Simulation summary

Sr2SnTiO6 (No. 87) by PBEsol (remark: without LO-TO splitting) -> highest zone-center phonon 784 cm⁻¹
ordered Ta0.5Nb0.5C (No. 166), +2.25% strain along [0001], no Poisson relaxation by MACE-MPA-0 (machine-learned potential) (remark: without LO-TO splitting) -> highest zone-center phonon 639 cm⁻¹
zinc-blende GaP by PBEsol+D3(BJ) (remark: without LO-TO splitting) -> highest zone-center phonon 368 cm⁻¹; vs observed: highest zone-centre phonon 367 cm⁻¹ (zinc blende, Raman spectroscopy)
TiIrO4 (No. 65), [001] axis strained uniaxially by -1% by PBEsol (remark: without LO-TO splitting) -> highest zone-center phonon 772 cm⁻¹
rock-salt NbC (Fm-3m) by PBE (remark: without LO-TO splitting) -> highest zone-center phonon 522 cm⁻¹; vs observed: zone-centre TO phonon 17 THz (zone-centre optical mode, TO and LO not distinguished)
SnSi2Ge3 (I-4m2), +2% biaxial strain in the (001) plane by GFN1-xTB (tight binding) (remark: without LO-TO splitting) -> highest zone-center phonon 327 cm⁻¹
NbSi2 (No. 139), in the WSi2 lattice by optB88-vdW (remark: without LO-TO splitting) -> highest zone-center phonon 377 cm⁻¹
δ′-NbN (P63/mmc), -1% uniaxial strain along [0001] by PBE (remark: without LO-TO splitting) -> highest zone-center phonon 650 cm⁻¹
CsCl-type TiRu, +3.6% equibiaxial strain in (111) by PBEsol (remark: without LO-TO splitting) -> highest zone-center phonon 235 cm⁻¹
Na2NBr (No. 187) by PET-MAD-S 1.6 (machine-learned potential) (remark: without LO-TO splitting) -> highest zone-center phonon 1455 cm⁻¹
Ca2SbF (No. 123) by SevenNet-0 (machine-learned potential) (remark: without LO-TO splitting) -> highest zone-center phonon 186 cm⁻¹
Si5Ge7 (No. 8) by GFN1-xTB (tight binding) (remark: without LO-TO splitting) -> highest zone-center phonon 431 cm⁻¹